PBE+D3(BJ) gives a 2D form of HfSSe (space group C2/m) (1 layer) a CBM depth below vacuum of 5.1 eV.

rev-vdW-DF2 predicts that I substituting for S (3-fold site) in Sb2S3 (space group R-3m) (1 in 21) (remark: doubtful) has a unit-cell edge length c of 27.74 Å, an average bond length at the dopant site (3 nearest neighbors) of 3.179 Å and a relative change in volume per atom of 4.609 %.

vdW-DF2 gives the (010) face of ordered In0.5Ga0.5N (space group Cm) (8.4 Å film) (remark: doubtful: it includes the strain energy of another functional's geometry) an E_surf of 1.4 J/m^2.

GFN1-xTB (tight binding) predicts that Sn substituting for Ti in corundum-type Ti2O3 (space group R-3c) (6.25% Sn) has a mean density of states in a window of roughly ±0.4 eV centred on E_F of 1.272 states/eV per atom.

TPSS predicts that a cadmium-on-aluminum substitution in A15 AlV3 (1 in 8) (remark: doubtful: it includes the strain energy of another functional's geometry) has a ΔE_sub of 1.6 eV.

MS2 predicts that the (0001) face of Ga2Li3 (space group R-3m) (18.4 Å film) has a mean density of states in a window of roughly ±0.2 eV centred on E_F of 0.357 states/eV per atom.

In the lab, bulk Cs2O (R-3m) shows a smallest direct gap of 2.2 eV (powder, 4.2 K, optical absorption). HSE06@PBE gives the (11-20) face of anti-CdCl2-type cesium monoxide (space group R-3m) (6.2 Å film) a theoretical E_g (direct) of 2.069 eV.

rev-vdW-DF2 predicts that ordered Sb2S0.5Se1.5Te (space group P1) has a lattice parameter a of 4.119 Å, a cell length b of 7.133 Å and a unit-cell edge length c of 9.940 Å.

PBE predicts that a 2D form of CrNbS2Se2 (space group P2/m) (1 layer) has a total magnetic moment per atom of 0.4 μ_B/atom.

PBEsol predicts that the (11-20) face of ordered Mg0.5Cd0.5S0.5Se0.5 (space group R3m) (6.2 Å film) has a ⟨d_NN⟩ of 2.448 Å, a height difference between the highest and lowest nuclei in the film of 4.509 Å and a minimum interatomic distance of 2.376 Å.

PBE gives the (001) face of Ca2InN (space group Cmcm) (12.5 Å film) an E_surf of 0.6 J/m^2.

PBE predicts that a sheet of GeBi2S2Te2 (space group R3m) (1 layer) (remark: doubtful) has a CBM depth below vacuum of 5.2 eV.